Crystal; Symmetry; Functional; Cell volume per atom [Å^3/atom]; expt.
Cd4SeS3; Pmn21; r²SCAN+rVV10; 25.8; -
Sr7In3N2; Cmmm; DFT-r2SCAN; 30.0; -
RbInTe2; I4/mcm, #140; DFT-r2SCAN; 37.4; -
Sc2GeTe4; C2/m, #12; r²SCAN+rVV10; 29.5; -
CoNbO4; C2/m, #12; DFT-r2SCAN; 11.7; volume 11.76 Å³/atom (diffraction)
SO3; P21/c, #14; r²SCAN+rVV10; 12.7; volume 13.78 Å³/atom (diffraction)
CaGaO(BO3); Ccc2; DFT-r2SCAN; 13.4; volume 13.38 Å³/atom (diffraction)
LaCoSiN; P4/nmm, #129; DFT-r2SCAN; 15.0; -
Sr2Ti2As2OF2; I4/mmm; DFT-r2SCAN; 17.8; -
As2Se3; Pnma, #62; HSE06+D3; 22.9; As2Se3 (P21/c): volume 25.93 Å³/atom (diffraction)
Ca2Mo3O8; P-1; r²SCAN+U; 13.4; -
RhSbAs; P21/c, #14; r²SCAN+rVV10; 19.6; -
AuCdSn; F-43m, #216; DFT-r2SCAN; 23.5; -
IrAl2Si2; C2/m, #12; DFT-r2SCAN; 15.5; -
Ag3VO4; I-42m, #121; r²SCAN+rVV10; 14.9; Ag3VO4 (C2/c): volume 14.58 Å³/atom (100 K, diffraction)
Dion–Jacobson CsBa2Ta3O10; -; r²SCANh; 15.5; -